First-principles data

GGA-PBE run on Cu4TiS4 in I-42m finished: cell volume per atom = 18 A^3/atom
r2SCAN+rVV10 run on lanarkite-type dilead molybdate finished: cell volume per atom = 17 A^3/atom [experiment: volume = 16.98 Å³/atom (diffraction)]
r2SCAN meta-GGA run on KLu2F7 in Cmmm finished: cell volume per atom = 16 A^3/atom
r2SCAN+U run on LiFeSi2O6 in P-4 finished: cell volume per atom = 22 A^3/atom [experiment: LiFeSi2O6 (C2/c): volume = 10.39 Å³/atom (diffraction)]
r2SCAN+rVV10 run on potassium tetraiodozincate (K2ZnI4) in P21 finished: cell volume per atom = 40 A^3/atom
r2SCAN meta-GGA run on Cs2SnSe3 in C2/m finished: cell volume per atom = 41 A^3/atom [experiment: volume = 41.20 Å³/atom (diffraction)]
r2SCAN+U+rVV10 run on KFeF4 in Pnma finished: cell volume per atom = 15 A^3/atom [experiment: KFeF4 (Pmn21): volume = 15.11 Å³/atom (diffraction)]
r2SCAN meta-GGA run on Rh3BeCd in Pm-3m finished: cell volume per atom = 14 A^3/atom